{"formula": "LaPd2Sb2", "sg": "P4/nmm", "case": "+1% biaxial strain in the (100) plane, other dimensions held", "xc": "DFT (r2SCAN)", "theoretical band gap [eV]": 0.00, "experiment": "unstrained LaPd2Sb2 (P4/nmm): band gap = 0 eV (a metal, no gap)"}
{"formula": "YSiGeNbO8", "sg": "I-4m2", "xc": "SevenNet-l3i5 (machine-learned potential)", "volume [Å³/atom]": 11.9}
{"formula": "VWMo2S8", "sg": "#156", "xc": "PBE+D3(BJ)", "net moment [μB/atom]": 0.07}
{"formula": "C40 chromium disilicide", "sg": "#180", "xc": "DFT-PBE", "volume [Å³/atom]": 11.9, "experiment": "volume = 12.02 Å³/atom (diffraction)"}
{"formula": "BiGaN2", "sg": "#166", "xc": "MS2", "theoretical band gap [eV]": 0.00}
{"formula": "ordered Cs0.5Rb0.5SnI3", "sg": "#123", "xc": "PET-OMat-S (machine-learned potential)", "remark": "without LO-TO splitting", "top optical phonon [cm-1]": 110}
{"formula": "A15 Ta3Ge", "sg": "Pm-3n", "xc": "rev-vdW-DF2", "theoretical band gap [eV]": 0.00, "experiment": "band gap = 0 eV (A15 (Cr3Si type), a metal, no gap)"}
{"formula": "ordered In0.5Ga0.5S", "case": "nanosheet, biaxial in-plane strain ε = -1.5%", "xc": "DFT (LDA)", "theoretical band gap [eV]": 2.16}